DFT results

r2SCAN run on TiMoSi2 [Pnma] finished: energy of formation = -0.57 eV per atom
r2SCAN+U run on MnFeIn₂O₆ [P6̄m2] finished: gain of a spin spiral over the lowest collinear order = 9.3 meV per magnetic atom, twist of the spin spiral = 712 ° per nm, period of the spin spiral = 5 Å, angle from collinear of the spiral's nearest spins that turn = 60 °
r2SCAN run on NbBO₄ [I4₁/a] finished: calculated least direct gap = 3.01 eV
r2SCAN run on WRu [Pmma] finished: energy of formation = 0.11 eV per atom
r2SCAN run on Gd2MoO5 [P4/m] finished: density = 7.46 g/cm³, energy above competing phases = 21 meV/atom, cohesive energy = 6.65 eV/atom
r2SCAN run on PaMnAl [Imma] finished: energy of formation = -0.25 eV per atom
r2SCAN run on Sr₄Ca₄Ti₃Ge₅O₂₄(100) [P1] finished: surface energy = 1.23 J/m²
r2SCAN run on Fe₄Co₃Ga [P4/mbm] finished: density = 8.41 g/cm³, energy above competing phases = 43 meV/atom, cohesive energy = 4.63 eV/atom, states at Fermi level = 0.47 per eV per atom
r2SCAN run on bismuth sesquioxide [R3] finished: volume = 20.9 Å³ per atom [expt.: Bi2O3 (P-421c): volume 16.91 Å³/atom (diffraction)]
r2SCAN+rVV10 run on SrLa₃SbSe₄ [R3] finished: net moment = 0.00 μB per atom
r2SCAN run on Mg₃NbO₅ [P1] finished: energy of formation = -2.89 eV per atom
r2SCAN+U run on CuMoO₃ [C2/c] finished: largest atomic moment = 0.99 μB, magnetisation = 0.22 T, size of the spin polarisation at Fermi level = 100 %
r2SCAN+rVV10 run on CdBr₃Cl₂(12̄1) [P1̄] finished: surface energy = 0.18 J/m²
HSE06 run on Al₃RhO₆ [R3] finished: calculated band gap = 4.43 eV
r2SCAN run on ordered Fe₂AlGe₀.₅Si₀.₅ [P1] finished: net moment = 0.85 μB per atom
r2SCAN run on PtRh3Te8 [P-3m1] finished: calculated band gap = 0.00 eV